* C15 Cr2Nb: BLYP isotropic shear modulus 42.6 GPa, isotropic Young's modulus 120 GPa, isotropic Poisson's ratio 0.405, elastic constant C11 256 GPa, elastic constant C12 186 GPa, elastic constant C13 186 GPa [observed: shear modulus = 79.6 GPa (experiment quoted from Chu et al. 1995), Young's modulus = 220 GPa (Laves), Poisson's ratio = 0.32 (experiment quoted from Thoma et al. 1997)]
* Ba2YCu3O7 (Pmmm): revPBE isotropic shear modulus 48.8 GPa, isotropic Young's modulus 125 GPa, isotropic Poisson's ratio 0.279, elastic constant C11 195 GPa, elastic constant C12 106 GPa, elastic constant C13 49.3 GPa [observed: shear modulus = 38.5 GPa (291 K, bulk YBCO with microcracks), Young's modulus = 182 GPa (orthorhombic, 300 K, self-flux grown, AFM force spectroscopy), Poisson's ratio = 0.26 (nominal oxygen content)]
* β-B2HfO5: BLYP isotropic shear modulus 128 GPa, isotropic Young's modulus 318 GPa, isotropic Poisson's ratio 0.246, elastic constant C11 371 GPa, elastic constant C12 124 GPa, elastic constant C13 91.2 GPa
* scheelite hafnium germanate: HSE06 hybrid DFT isotropic shear modulus 105 GPa, isotropic Young's modulus 274 GPa, isotropic Poisson's ratio 0.308, elastic constant C11 445 GPa, elastic constant C12 183 GPa, elastic constant C13 143 GPa
* CoP (Pnma): r2SCAN meta-GGA isotropic shear modulus 118 GPa, isotropic Young's modulus 296 GPa, isotropic Poisson's ratio 0.253, elastic constant C11 382 GPa, elastic constant C12 125 GPa, elastic constant C13 115 GPa
* bromellite (beryllium oxide): PBE+D3 isotropic shear modulus 159 GPa, isotropic Young's modulus 383 GPa, isotropic Poisson's ratio 0.207, elastic constant C11 444 GPa, elastic constant C12 124 GPa, elastic constant C13 86.3 GPa [observed: shear modulus = 165.33 GPa (wurtzite, 298 K, Hill average from single-crystal constants, ultrasonic pulse), Young's modulus = 310 GPa (wurtzite, ceramic, 298 K), Poisson's ratio = 0.26 (ceramic), C11 = 460.6 GPa (wurtzite, single crystal, 298 K, adiabatic), C12 = 126.5 GPa (wurtzite, single crystal, 298 K, adiabatic), C13 = 88.48 GPa (single crystal, 300 K)]
* hauerite (MnS2) (Pa-3): vdW-DF-cx isotropic shear modulus 108 GPa, isotropic Young's modulus 263 GPa, isotropic Poisson's ratio 0.218, elastic constant C11 374 GPa, elastic constant C12 45.8 GPa, elastic constant C13 45.8 GPa
* fcc iridium: LAK isotropic shear modulus 223 GPa, isotropic Young's modulus 547 GPa, isotropic Poisson's ratio 0.227, elastic constant C11 576 GPa, elastic constant C12 212 GPa, elastic constant C13 212 GPa [observed: shear modulus = 200 GPa, Young's modulus = 517 GPa (polycrystal, annealed), Poisson's ratio = 0.26 (fcc, 298 K, annealed), C11 = 590 GPa (fcc), C12 = 242 GPa (single crystal, 300 K)]
* antifluorite Na2S (Fm-3m): rVV10 isotropic shear modulus 18.5 GPa, isotropic Young's modulus 46.2 GPa, isotropic Poisson's ratio 0.246, elastic constant C11 55.9 GPa, elastic constant C12 17.6 GPa, elastic constant C13 17.6 GPa [observed: C11 = 81.4 GPa (antifluorite), C12 = 33.4 GPa (antifluorite)]
* β-palladium hydride: vdW-DF3-opt2 isotropic shear modulus 39.4 GPa, isotropic Young's modulus 110 GPa, isotropic Poisson's ratio 0.402, elastic constant C11 215 GPa, elastic constant C12 173 GPa, elastic constant C13 173 GPa
* Cr2O3 (R-3c): MS2 isotropic shear modulus 117 GPa, isotropic Young's modulus 301 GPa, isotropic Poisson's ratio 0.284, elastic constant C11 362 GPa, elastic constant C12 149 GPa, elastic constant C13 178 GPa [observed: shear modulus = 123.2 GPa (α-Al2O3 type (trigonal), single crystal, 293 K, Hill average, ultrasonic pulse), Young's modulus = 314 GPa (experimental value quoted through Pina et al.), Poisson's ratio = 0.266 (isotropic average of measured elastic constants), C11 = 374 GPa (single crystal), C12 = 148 GPa (eskolaite, 298 K), C13 = 175 GPa (eskolaite, 298 K)]
* AlB2-type CrB2 (P6/mmm): DFT (PBEsol) isotropic shear modulus 197 GPa, isotropic Young's modulus 477 GPa, isotropic Poisson's ratio 0.212, elastic constant C11 640 GPa, elastic constant C12 159 GPa, elastic constant C13 133 GPa [observed: shear modulus = 175 GPa (single crystal, 300 K, rectangular parallelepiped resonance), Young's modulus = 422.5 GPa (single crystal, 300 K, rectangular parallelepiped resonance), Poisson's ratio = 0.207 (300 K, Hill average of measured elastic constants), C11 = 583.7 GPa (single crystal, 300 K, rectangular parallelepiped resonance), C12 = 117.3 GPa (single crystal, 300 K, rectangular parallelepiped resonance), C13 = 119.7 GPa (single crystal, 300 K, rectangular parallelepiped resonance)]
* face-centered cubic lead: AM05 isotropic shear modulus 12.7 GPa, isotropic Young's modulus 34.9 GPa, isotropic Poisson's ratio 0.372, elastic constant C11 54.0 GPa, elastic constant C12 41.1 GPa, elastic constant C13 41.1 GPa [observed: shear modulus = 5.59 GPa (cast), Young's modulus = 16 GPa (thin rod), Poisson's ratio = 0.43 (298 K), C11 = 49.5 GPa (single crystal), C12 = 39.2 GPa (single crystal, 293 K, ultrasonic)]
* C15 ZrMo2 (Fd-3m): DFT (PBEsol) isotropic shear modulus 60.0 GPa, isotropic Young's modulus 164 GPa, isotropic Poisson's ratio 0.365, elastic constant C11 271 GPa, elastic constant C12 168 GPa, elastic constant C13 168 GPa [observed: shear modulus = 66.1 GPa (longitudinal and transverse sound velocities)]
* rock-salt rubidium chloride (Fm-3m): optB88-vdW isotropic shear modulus 8.65 GPa, isotropic Young's modulus 22.4 GPa, isotropic Poisson's ratio 0.296, elastic constant C11 46.2 GPa, elastic constant C12 4.4 GPa, elastic constant C13 4.4 GPa [observed: shear modulus = 7.75 GPa (rock salt, 298 K, Hill average of single-crystal elastic constants, ultrasonic pulse), Young's modulus = 19 GPa (polycrystal, 298 K), Poisson's ratio = 0.297 (rock salt, 295 K, Hill average from single-crystal stiffnesses, ultrasonic pulse), C11 = 36.24 GPa (cubic, single crystal, 300 K), C12 = 5.94 GPa (single crystal, 222 K)]
* zinc-blende indium antimonide: B3LYP isotropic shear modulus 22.5 GPa, isotropic Young's modulus 56.2 GPa, isotropic Poisson's ratio 0.247, elastic constant C11 57.7 GPa, elastic constant C12 26.7 GPa, elastic constant C13 26.7 GPa [observed: shear modulus = 22.1 GPa (isotropic average of measured elastic constants), Young's modulus = 61.9 GPa (zincblende, isotropic polycrystal average), Poisson's ratio = 0.298 (isotropic average of measured elastic constants), C11 = 67.2 GPa (zincblende, 298 K), C12 = 36.7 GPa (zincblende, 298 K)]
* AlB2-type zirconium diboride: r2SCAN meta-GGA isotropic shear modulus 237 GPa, isotropic Young's modulus 537 GPa, elastic constant C11 576 GPa, elastic constant C66 260 GPa [observed: shear modulus = 225 GPa (298 K, common value for TiB2, ZrB2 and HfB2), Young's modulus = 525 GPa (298 K, polycrystal value derived from single-crystal data), C11 = 568 GPa (hexagonal), C66 = 255.4 GPa (single crystal, 300 K, rectangular parallelepiped resonance)]
* Al2Mn3O12Si3 (Ia-3d): revPBE+D3 (remark: D3 may have made this false) isotropic shear modulus 86.0 GPa, isotropic Young's modulus 220 GPa, isotropic Poisson's ratio 0.279, elastic constant C11 285 GPa, elastic constant C12 106 GPa, elastic constant C13 106 GPa [observed: shear modulus = 93.35 GPa (garnet, single crystal, 298 K, Hill average of single-crystal constants, resonance), Poisson's ratio = 0.274 (garnet, 298 K, Hill average from single-crystal constants, resonance), C11 = 310 GPa (295 K, Brillouin scattering), C12 = 114 GPa (295 K, Brillouin scattering)]
* zircon dysprosium vanadate: revPBE+D3 isotropic shear modulus 49.7 GPa, isotropic Young's modulus 133 GPa, isotropic Poisson's ratio 0.336, elastic constant C11 250 GPa, elastic constant C12 47.4 GPa, elastic constant C13 83.4 GPa [observed: C11 = 242 GPa, C12 = 50 GPa (tetragonal I4_1/amd, 298 K, Brillouin scattering)]
* cubic perovskite barium zirconate: DFT (PBEsol) isotropic shear modulus 98.1 GPa, isotropic Young's modulus 245 GPa, isotropic Poisson's ratio 0.250, elastic constant C11 324 GPa, elastic constant C12 82.8 GPa, elastic constant C13 82.8 GPa [observed: shear modulus = 103 GPa, Young's modulus = 243 GPa, Poisson's ratio = 0.237 (polycrystal, 96% dense, 298 K)]
* hafnium tin carbide MAX phase: vdW-DF-cx isotropic shear modulus 92.7 GPa, isotropic Young's modulus 231 GPa, isotropic Poisson's ratio 0.245, elastic constant C11 258 GPa, elastic constant C12 69.4 GPa, elastic constant C13 112 GPa [observed: Young's modulus = 237 GPa]
* NiAs-type nickel(II) sulfide: vdW-DF3-opt2 isotropic shear modulus 19.2 GPa, isotropic Young's modulus 55.2 GPa, isotropic Poisson's ratio 0.437, elastic constant C11 185 GPa, elastic constant C12 146 GPa, elastic constant C13 106 GPa
* ammonium chloride phase III: BEEF-vdW isotropic shear modulus 10.0 GPa, isotropic Young's modulus 25.5 GPa, isotropic Poisson's ratio 0.272, elastic constant C11 39.2 GPa, elastic constant C12 8.3 GPa, elastic constant C13 8.3 GPa
* pyrite-type ruthenium dioxide: optB86b-vdW isotropic shear modulus 154 GPa, isotropic Young's modulus 394 GPa, isotropic Poisson's ratio 0.279, elastic constant C11 481 GPa, elastic constant C12 205 GPa, elastic constant C13 205 GPa